* Ba3Sr3P3ICl2 (Cm, no. 8), (001) in-plane biaxial strain of -3.6%: HSE12 volume 33 Å³/atom
* Ge2Sn (I-4m2, no. 119): r²SCAN volume 27 Å³/atom
* LiYCl4 (C2/m, no. 12): rVV10 volume 25 Å³/atom
* BaGaSi (P-6m2, no. 187): HSE06 volume 27 Å³/atom
* SiC (Pnnm, no. 58): PBEsol volume 11 Å³/atom; vs expt.: SiC (R3m): volume = 10.36 Å³/atom (diffraction)
* CaMnSi2O6 (R-3): r²SCAN+rVV10 volume 12 Å³/atom; vs expt.: CaMnSi2O6 (C2/c): volume = 11.48 Å³/atom (diffraction)
* NiAu3 (P4/mmm, no. 123): AM05 volume 15 Å³/atom
* BaPt2Al2 (I4/mmm, no. 139): HSE06 volume 22 Å³/atom
* Ge3Si6C (Cm, no. 8), uniaxially strained by +3% along [001]: HISS volume 19 Å³/atom
* MgIn2Se4 (I-4): LDA volume 27 Å³/atom
* AlB2-type ScB2 (P6/mmm, no. 191): AM05 volume 10 Å³/atom; vs expt.: volume = 10.08 Å³/atom (diffraction)
* Cd3ZnTe3S (Pmm2): PBEsol volume 30 Å³/atom
* MnTe5 (P2/m, no. 10): MS1 volume 31 Å³/atom
* Ta2PtTi3 (R-3m, no. 166): HISS volume 17 Å³/atom
* Au2In (I4/mmm): r²SCAN volume 19 Å³/atom
* CsInW2O8 (P-3m1): PBEsol volume 20 Å³/atom
* Sn5Ge4Si (Imm2), at 2 GPa: vdW-DF-C09 volume 28 Å³/atom
* TiNiAl2 (Cmcm, no. 63): r²SCAN volume 14 Å³/atom
* Cd5ZnS4Te2 (Cm, no. 8): PET-MAD-S 1.6+D3(BJ) (machine-learned potential) volume 27 Å³/atom
* FrBaF3 (Pm-3m, no. 221): r²SCAN volume 26 Å³/atom
* LiPdIn2 (Fm-3m): PET-OMAD-S (machine-learned potential) volume 17 Å³/atom
* Sr6Al4As5P3 (P1, no. 1): r²SCAN volume 26 Å³/atom
* YLuVAsO8 (I-4m2): PBEsol volume 13 Å³/atom
* hexagonal close-packed Pd: SevenNet-0 (machine-learned potential) volume 15 Å³/atom; vs expt.: Pd (Fm-3m): volume = 14.71 Å³/atom (diffraction)
* BeCdSeTe (Pmm2, no. 25): MACE-MPA-0 (machine-learned potential) volume 26 Å³/atom
* PdSbAs (Pmn21), +1.6% biaxial strain in the (001) plane: r²SCAN volume 22 Å³/atom
* Gd2La2ON3 (Pm): r²SCAN volume 17 Å³/atom
* Cs (R-3m): TM volume 111 Å³/atom; vs expt.: Cs (Im-3m): volume = 111.66 Å³/atom (78 K, diffraction)
* Zn2SeS (P-4m2, no. 115), 3/3 SL: r²SCAN volume 21 Å³/atom
* Nb2RuMo (C2/m, no. 12): r²SCAN+SOC volume 16 Å³/atom
* TlIrTe2 (P-3m1, no. 164): SevenNet-0 (machine-learned potential) volume 28 Å³/atom
* Ir7Sn (Fm-3m, no. 225): SCAN volume 14 Å³/atom